Simulation summary

Crystal & Space group & System & Method & Result & experimental value \\
\hline
magnesium tin oxide (MgSnO2) & P4mm & under 2 GPa & rev-vdW-DF2 & calculated band gap 1.28 eV & - \\
MnTiO3-I & - & biaxially strained by -4.5% in the (0001) plane & DFT (r2SCAN) & net moment 0.00 μB per atom & - \\
strontium chromium lead oxide (Sr2CrPbO6) & Fm-3m & - & DFT (LDA) & density of states within about 0.2 eV of the Fermi level 0.525 states/eV per atom; spin polarisation near the Fermi level 98.51 %; largest spin moment on one atom 1.799 μB & - \\
ordered In0.625Ga0.375P & C2 & - & SevenNet-l3i5 (machine-learned potential) & energy of formation -0.07 eV per atom & - \\
strontium tin oxide (SrSnO2) & P21/m & - & HSE06@PBE & calculated band gap 2.60 eV & - \\
cubic EuTiO3 & - & - & DFT (PBE) & volume 12.1 Å³ per atom & volume 11.91 Å³/atom (diffraction) \\
YScSi2O7 & C2 & +3.6% biaxial strain in (001), no Poisson relaxation & DFT (r2SCAN) & mean distance to the nearest neighbour 1.752 Å; shortest distance from Sc to its first shell of neighbours 2.178 Å; longest distance from Sc to its first shell of neighbours 2.195 Å & - \\
Cd3Zn3S5Se & P3m1 & +1% uniaxial strain along [11-20] & DFT (LDA) & mean electron mass 0.12 electron masses & - \\
chalcopyrite CuGaSe2 & I-42d & +1.6% biaxial strain in the (001) plane & DFT (PBEsol) & lowest optical phonon at the zone centre (negative if imaginary) 61.73 cm⁻¹ & - \\
Hf-Nb compound Hf2Nb & P-3m1 & - & DFT (PBEsol) & energy of formation 0.15 eV per atom & - \\
BiPTa2O4Se4 & Cm & - & PBE0@PBE & calculated smallest direct gap 2.996 eV & - \\
PdNi3SiGe3 & Pm & - & DFT (PBE) & density of states within about 0.2 eV of the Fermi level 0.307 states/eV per atom & - \\
titanium chromium aluminum carbide (TiCr3Al2C2) & P3m1 & +2.4% [11-20] uniaxial strain, lateral dimensions fixed & DFT (PBEsol) & mean distance to the nearest neighbour 2.139 Å; shortest distance from Al to its first shell of neighbours 2.652 Å; longest distance from Al to its first shell of neighbours 2.934 Å & - \\
Be-Mn compound Be2Mn & P63/mmc & biaxially strained by +0.8% in the (0001) plane & DFT (PBE) & density of states within about 0.4 eV of the Fermi level 0.677 states/eV per atom; energy relative to the unstrained cell 1.419 meV/atom; mean in-plane stress, positive in tension 3.514 GPa & - \\
ordered WSe0.5Te1.5 & P-3m1 & P-3m1 ordering, 20% unlike pairs & r2SCAN+rVV10 & mean electron mass 0.50 electron masses & - \\
manganese cobalt boride (MnCoB2) & Pmn21 & uniaxial [100] strain of +1% & revPBE & density of states within about 0.2 eV of the Fermi level 0.495 states/eV per atom; spin polarisation near the Fermi level -50.09 %; largest spin moment on one atom 1.640 μB & - \\